[r2SCAN+SOC] NbMo2Se2Te4 (space group No. 156): density of states within about 0.2 eV of the Fermi level = 0.466 states/eV per atom
[HSE06] GeS2 (space group No. 122), +1.2% equibiaxial strain in (110): lattice constant a = 5.735 Å, lattice constant c = 9.121 Å, density = 3.028 g/cm³, mean distance to the nearest neighbour = 2.228 Å, shortest distance from Ge to its first shell of neighbours = 2.228 Å, longest distance from Ge to its first shell of neighbours = 2.229 Å [measured: unstrained GeS2 (I-42d): a = 5.48, c = 9.143 Å (diffraction); unstrained GeS2 (orthorhombic, Fdd2): density = 3.01 g/cm³ (298 K)]